Calculated properties

Zr4CuSe4S4 (space group I-4m2), P substituting for S, 1 in 8
functional: DFT-LDA
density of states within about 0.4 eV of the Fermi energy: 0.248 states/eV per atom

tetragonal Co<sub>4</sub>Ni<sub>5</sub> (space group I4/mmm), (001) surface, 3.5 Å film
functional: HSE06 hybrid DFT
theoretical energy gap: 0.0 eV

tetragonal LaNi<sub>2</sub>BiAs (space group P4/nmm), (100) surface, 6.6 Å film
functional: DFT-LDA
remark: doubtful: it includes the strain energy of another functional's geometry
surface energy γ: 1.2 J m⁻²

orthorhombic Mg<sub>14</sub>ZrAl (space group Amm2), Cd on the Mg site (Cd<sub>Mg</sub>) (site 7 of 7), 1.79% Cd
functional: DFT-LDA
density of states within about 0.4 eV of the Fermi energy: 0.494 states/eV per atom

rhombohedral Nb<sub>3</sub>Mo<sub>3</sub>SnGe (space group R3), Sb on the Sn site (Sb<sub>Sn</sub>), 1 in 4
functional: r2SCAN+SOC
density of states within about 0.4 eV of the Fermi energy: 0.422 states/eV per atom

Na5PuO6 (space group C2/m), S substituting for O (site 1 of 2), 1 in 18
functional: r2SCAN meta-GGA
remark: doubtful: it includes the strain energy of another functional's geometry
substitutional energy: 2.9 eV

orthorhombic BaHgSe<sub>2</sub> (space group Pmc2<sub>1</sub>)
functional: HSE06 hybrid DFT
theoretical largest spacing between adjacent energy levels near the Fermi level: 1.616 eV
theoretical energy gap between occupied and unoccupied states: 1.616 eV
experimental value: band gap 1.56 eV (optical diffuse reflectance spectroscopy)

tetragonal CaYPd<sub>5</sub>Ge<sub>2</sub> (space group P4/mmm), neutral interstitial H atom (H<sub>i</sub>), 36-atom cell, from the pure elements
functional: MACE-MPA-0 (machine-learned potential)
formation energy E<sub>f</sub>: 0.0 eV

monoclinic LaLuNb<sub>2</sub>O<sub>8</sub> (space group P2), F on the O site (F<sub>O</sub>) (site 1 of 4), 1 in 16
functional: HSE06 hybrid DFT
lattice parameter a: 5.268 Å
cell parameter along the b axis: 5.350 Å
c lattice constant: 5.561 Å

trigonal Ca<sub>3</sub>Mg<sub>4</sub>Y<sub>2</sub> (space group P-3m1), (0001) surface, 10.2 Å film
functional: HSE06 hybrid DFT
vacuum work function: 2.7 eV

LiAl4InS4Se4 (space group P-42m)
functional: r2SCAN meta-GGA
E<sub>form</sub>: -1.1 eV atom⁻¹

RhIr3 (space group Fmmm)
functional: DFT (PBEsol)
theoretical energy gap: 0.0 eV

monoclinic Mg<sub>3</sub>Hf<sub>2</sub>TaN<sub>6</sub> (space group C2/m), neutral Mg vacancy (V<sub>Mg</sub>) (site 1 of 2), 36-atom cell
functional: DFT (PBEsol)
density of states within about 0.4 eV of the Fermi energy: 0.099 states/eV per atom

monoclinic RuPd<sub>3</sub>Ni<sub>2</sub> (space group P2/m)
functional: DFT (PBEsol)
remark: doubtful: it relaxed to a cell whose proportions differ from the given one's by over 8%
volume: 13 Å³ per atom

Ta3NbMn2 (space group P4/mmm)
functional: r2SCAN meta-GGA
lattice parameter a: 3.097 Å
c lattice constant: 9.678 Å
crystal density: 13.34 g/cm³
avg. NN distance r<sub>NN</sub>: 2.690 Å
shortest interatomic contact: 2.657 Å

tetragonal Ti<sub>3</sub>WNi<sub>2</sub> (space group P4/mmm), (110) surface, 4.4 Å film
functional: DFT (PBEsol)
remark: doubtful
density of states within about 0.2 eV of the Fermi energy: 1.279 states/eV per atom

Na10CuAgAs4 (space group P2/m)
functional: r2SCAN meta-GGA
hole effective mass (harmonic mean over directions): 0.583 m_e
optical transition energy (median): 3.556 eV
E<sub>mix</sub> (ref. Na<sub>5</sub>AgAs<sub>2</sub> and Na<sub>5</sub>CuAs<sub>2</sub>, both R-3m): 1.733 meV atom⁻¹

Ta4AlC3 (space group P63/mmc), F substituting for C (site 2 of 2), 16.7% F
functional: r2SCAN+SOC
density of states within about 0.4 eV of the Fermi energy: 0.398 states/eV per atom

Zr3NbC2N2 (space group R-3m), W substituting for Nb, 1 in 4
functional: r2SCAN meta-GGA
lattice parameter a: 3.240 Å
c lattice constant: 31.71 Å
average distance from the dopant site to its 6 nearest neighbors: 2.237 Å
relative variation of the volume per atom: -0.691 %

tetragonal TiS<sub>2</sub> (space group I4<sub>1</sub>/amd)
functional: HISS+SOC
theoretical largest spacing between adjacent energy levels near the Fermi level: 0.529 eV
theoretical energy gap between occupied and unoccupied states: 0.529 eV
experimental value: TiS2 (CdI2 type, P-3m1): band gap 0.3 eV (single crystal)

monoclinic CdHg<sub>4</sub>S<sub>2</sub>Se<sub>3</sub> (space group Cm)
functional: DFT (PBEsol)
E<sub>form</sub>: -0.3 eV atom⁻¹

orthorhombic AuAl (space group Pnma), Tl on the Al site (Tl<sub>Al</sub>), 6.25% Tl
functional: vdW-DF3-opt1
density of states within about 0.4 eV of the Fermi energy: 0.253 states/eV per atom

rhombohedral MgTiF<sub>6</sub> (space group R-3), Au on the Mg site (Au<sub>Mg</sub>), 1 in 4
functional: r2SCAN+D3(BJ)-ATM
total spin magnetic moment of the cell: 1 μB
highest spin magnetic moment among all atomic sites: 0.674 μB

BaAuBiSe3 (space group P21/m)
functional: PET-OMAD-S (machine-learned potential)
frequency of the lowest Γ-point optical mode (negative values denote imaginary frequencies): 19.08 1/cm

Ba2Pd6SiAs (space group R-3m), (11-20) surface, 10.0 Å film
functional: r2SCAN meta-GGA
surface energy γ: 0.9 J m⁻²

tetragonal IrPtGe<sub>4</sub> (space group I4<sub>1</sub>/amd), (110) surface, 6.3 Å film
functional: HSE06 hybrid DFT
vacuum work function: 4.7 eV

monoclinic Sn<sub>2</sub>Ge<sub>4</sub>SeTe<sub>5</sub> (space group Pm), Bi on the Ge site (Bi<sub>Ge</sub>) (next to 6 Te), 1 in 8
functional: DFT-LDA
theoretical energy gap between occupied and unoccupied states: 0.000 eV

SiGeC2 (space group Cm)
functional: PET-OMat-S (machine-learned potential)
E<sub>form</sub>: 0.1 eV atom⁻¹

cubic Ni (space group Fm-3m), (111) surface, 8.0 Å film
functional: DFT (PBEsol)
density of states within about 0.2 eV of the Fermi energy: 1.780 states/eV per atom
spin polarisation in the vicinity of the Fermi level: -80.83 %
highest spin magnetic moment among all atomic sites: 0.665 μB

trigonal CV<sub>2</sub> (space group P-3m1), Sb on the vanadium site (Sb<sub>V</sub>), 1 in 18
functional: HSE06 hybrid DFT
remark: doubtful: the average over energy may be far from the value at the Fermi level itself, and can even change the other way
density of states within about 0.4 eV of the Fermi energy: 0.370 states/eV per atom

monoclinic Ca<sub>2</sub>Pd<sub>2</sub>Ga (space group C2/c), (010) surface, 11.3 Å film
functional: r2SCAN+D3(BJ)
surface energy γ: 1.3 J m⁻²

CsCl-type RuAl
functional: SCAN
density of states within about 0.4 eV of the Fermi energy: 0.713 states/eV per atom